TiTa2Co9 [P3m1], Ru substituting for Co (site 1 of 5), 11.1% Ru / PBEsol / N(E) within ~0.4 eV of EF 1.297 states/eV per atom / spin polarization around the Fermi energy -10.02 % / net magnetic moment of the simulation cell (spin only) 1.222 Bohr magnetons / maximum local spin moment 1.310 Bohr magnetons
Bi3Sb [Cm], (010) surface, 4.5 Å film / PBE / work function φ 4.26 eV
ZrPtS2Se2 [Pm] / HSE06@PBE / calculated smallest direct gap 1.314 eV
monoclinic ordered In0.5GaAl0.5O3 [Cm], neutral gallium-site vacancy (site 2 of 2), 30-atom cell, from the pure elements / MACE-MPA-0 (machine-learned potential) / defect formation energy 9.02 eV
rhombohedral MgGeTiSnO6 [R3] / PBE / elastic Debye temperature θD 486.6 K
Ag2Sb2Te3Se [I4/mmm] / r2SCAN / ρ_calc 7.088 g/cm^3 / average nearest-neighbour interatomic distance 2.974 Å / lattice parameter a 5.974 Å / c-axis lattice parameter 12.09 Å / average distance from Te to its 6 nearest neighbors 3.007 Å / average distance from Se to its 6 nearest neighbors 2.975 Å
trigonal SrAlSiH [P3m1] / PET-OMat-S (machine-learned potential) / volume 19.1 Å³ per atom
Zr2Zn [I4/mmm], (100) surface, 6.6 Å film / LDA / work function φ 4.09 eV
Ge2N2O [Cmc21], (010) surface, 5.8 Å film / LDA (remark: doubtful: it includes the strain energy of another functional's geometry) / surface energy 1.79 J/m2
hexagonal Ti [P6/mmm] / PET-OMat-S (machine-learned potential) / volume 17.1 Å³ per atom [lab value: Ti (P63/mmc): volume 17.66 Å³/atom (diffraction)]
tetragonal NbP [I41md], (110) surface, 10.5 Å film / LDA / surface energy 2.64 J/m2
α-Li2O, (111) surface, 13.4 Å film / r2SCAN / ionisation energy 4.14 eV